First-principles data

cubic TiBaO₃, +1.5% [001]/[110] shear strain; PBEsol0; computed direct gap Eg,dir: 3.864 eV; vs experiment: unstrained TiBaO3 (Pm-3m): band gap = 3.41 eV (thermal gap from high-temperature equilibrium conductivity (above 600 C), conductivity minimum vs PO2)
Mg₄Ca₃BaP₄H₄ (space group I4mm, no. 107); LDA; computed direct gap Eg,dir: 1.061 eV
TlSbSeTe (space group R3m, no. 160); MS2; computed direct gap Eg,dir: 0.156 eV
C₃H₆N₈ (space group P-1, no. 2), under an applied pressure of 2 GPa; DD-RSH-CAM; computed direct gap Eg,dir: 6.945 eV
NbRb₃Te₄ (space group I-43m, no. 217); HSE06; computed direct gap Eg,dir: 1.843 eV; c11: 24.12 GPa; c12: 3.73 GPa; c44: -2.99 GPa
Mg₂Pb₂SSe₃ (space group P4mm, no. 99), under an applied pressure of 4.5 GPa; HSE06; computed direct gap Eg,dir: 1.401 eV
Ruddlesden-Popper Ba2SnO4 (space group I4/mmm), +1% uniaxial strain along [110]; HSE06; computed direct gap Eg,dir: 4.748 eV; median ħω of optical transitions: 10.48 eV; total energy per atom referenced to zero strain: 0.683 meV atom⁻¹; applied uniaxial stress (σ > 0 for tension): 1.519 GPa
Pt₂HfS₂Se₄ (space group P3m1, no. 156), under an applied pressure of 1.5 GPa; HSE12s; computed direct gap Eg,dir: 1.415 eV
GeSSe (space group Ima2, no. 46); rVV10; computed direct gap Eg,dir: 1.124 eV
CdRbSbCl₆ (space group P312, no. 149); LDA; computed direct gap Eg,dir: 3.370 eV
Ca₂Cs₂PAs (space group P4mm, no. 99), fixed Cs₂Sr₂PAs cell; B1WC; computed direct gap Eg,dir: 2.240 eV
C₁₈H₄Cl₄N₄S₄ (space group P-1, no. 2), under an applied pressure of 2 GPa; HSE06+D3; computed direct gap Eg,dir: 1.930 eV
Zn₂Cd₃STe₄ (space group R3m, no. 160); HISS; computed direct gap Eg,dir: 1.316 eV; harmonic mean of the directional hole effective masses: 0.296 m_e
IrCo₃Ti₄As₄ (space group P-43m, no. 215); TASK; computed direct gap Eg,dir: 1.155 eV
ZrGe₂Si₃N₈ (space group Pm, no. 6); SCAN; computed direct gap Eg,dir: 2.857 eV
PdSe₆Br₂ (space group P-1, no. 2); HSE06; computed direct gap Eg,dir: 1.517 eV
2H-CuScO₂ (space group P6₃/mmc, no. 194), +1.2% [1-100]/[11-20] shear strain; GLLB-SC; computed direct gap Eg,dir: 4.707 eV; vs experiment: unstrained CuScO2 (3-layer polytype, R-3m): optical gap = 3.88 eV (powder, UV-vis absorption spectra)
Rb2LaBiS4 (space group P2/m), at 1 GPa; PBEsol+D3; computed direct gap Eg,dir: 2.108 eV
orthorhombic tridymite (SiO₂) (space group C222₁, no. 20), biaxially strained by +0.8% in the (010) plane; HSE06; computed direct gap Eg,dir: 7.386 eV; total energy per atom referenced to zero strain: 0.011 meV atom⁻¹; average in-plane stress (tensile positive): 0.318 GPa; vs experiment: unstrained SiO2 (P42/mnm): optical gap = 8.75 eV (single crystal, 290 K, optical absorption threshold)
TiHf₂SiO₈ (space group P2/m, no. 10); GLLB-SC; computed direct gap Eg,dir: 4.276 eV
Pb₇SSe₅Te (space group R3m, no. 160); HSE06; computed direct gap Eg,dir: 0.866 eV
ScCsTe₂ (space group P6₃/mmc, no. 194); LDA; computed direct gap Eg,dir: 1.164 eV
ScGa3N4 (space group P-43m), on the lattice of ScAl3N4; r2SCAN0; computed direct gap Eg,dir: 5.211 eV
SnPbS₂ (space group Amm2, no. 38); HSE06@PBE; computed direct gap Eg,dir: 1.274 eV